{"formula": "YPd5Te", "sg": "P4/mmm", "xc": "r2SCAN+SOC", "electronic density of states near the Fermi level (within about 0.2 eV) [states/eV per atom]": 0.371}
{"formula": "Y3Rh2Ag", "sg": "P4/mmm", "case": "on the lattice of Sc3Rh2Ag", "xc": "r²SCAN", "phonon resistivity ρph perpendicular to c at T = 300 K [micro-ohm cm]": 12.10, "c-axis resistivity due to electron-phonon scattering at 300 K [micro-ohm cm]": 15.44, "EPC constant λ": 0.324, "electron mean free path (EMFP) at 300 K [nm]": 9.851}
{"formula": "CaScSeS", "sg": "R3m", "xc": "PET-MAD-S 1.6 (machine-learned potential)", "remark": "without LO-TO splitting", "highest phonon wavenumber at q = 0 (without LO–TO splitting) [cm^-1]": 286}
{"formula": "Ga4PAsSb2", "sg": "R3m", "xc": "MS-PBEl", "remark": "doubtful: it includes the strain energy of another functional's geometry", "E_f [eV/atom]": -0.2}
{"formula": "NiRhCu8", "sg": "P2/m", "xc": "GGA-PBEsol", "E_f [eV/atom]": 0.0}
{"formula": "AgCuHgSnS4", "sg": "I-4", "case": "+1.5% biaxial strain in the (100) plane", "xc": "GGA-PBEsol", "average volume per atom [Å³/atom]": 22}
{"formula": "Cu2Sb-type manganese aluminum germanide", "case": "-1% uniaxial strain along [001]", "xc": "GGA-PBEsol", "average volume per atom [Å³/atom]": 14, "lab value": "unstrained MnAlGe (P4/nmm): volume = 15.15 Å³/atom (diffraction)"}
{"formula": "Au3Sn6BiSb2", "sg": "C2/m", "case": "-1.5% uniaxial strain along [001]", "xc": "optB86b-vdW", "electronic density of states near the Fermi level (within about 0.4 eV) [states/eV per atom]": 0.467}
{"formula": "BaNiCu2", "sg": "R-3m", "xc": "HSE", "electronic density of states near the Fermi level (within about 0.2 eV) [states/eV per atom]": 0.380, "average electron speed at the Fermi level [10⁵ m/s]": 6.094}
{"formula": "La2GaZn2Ge", "sg": "P-6m2", "xc": "vdW-DF2", "electronic density of states near the Fermi level (within about 0.2 eV) [states/eV per atom]": 1.013}
{"formula": "1T-NbTe2", "sg": "P-3m1", "xc": "rVV10", "remark": "without LO-TO splitting", "highest phonon wavenumber at q = 0 (without LO–TO splitting) [cm^-1]": 244, "lab value": "NbTe2 (monoclinic distorted 1T, C2/m): highest zone-centre phonon = 254.1 cm⁻¹ (Raman spectroscopy)"}
{"formula": "InGaBi2S2", "sg": "Cm", "case": "+1.12% shear strain between [001] and [010]", "xc": "r2SCAN+D3(BJ)", "mean nearest-neighbour distance [Å]": 2.541, "shortest Ga nearest-neighbour distance [Å]": 2.365, "maximum first-shell Ga–neighbour separation r_max [Å]": 2.694}
{"formula": "HfTe", "sg": "P63mc", "xc": "SCAN", "E_f [eV/atom]": -0.2}
{"formula": "Cu2Ag5", "sg": "C2/m", "xc": "r²SCAN", "lowest ω_opt(Γ) (< 0 if imaginary) [cm^-1]": 69.23}
{"formula": "Ag2GeSTe2", "sg": "Cmc21", "xc": "r²SCAN", "lowest ω_opt(Γ) (< 0 if imaginary) [cm^-1]": 22.87, "directionally averaged lattice thermal conductivity κL at 300 K [W/mK]": 0.414, "orientation-averaged phonon thermal conductivity at 300 K for isotopically pure material [W/mK]": 0.416}
{"formula": "LaAuTe2", "sg": "Pnnm", "xc": "PET-OMat-S (machine-learned potential)", "average volume per atom [Å³/atom]": 35}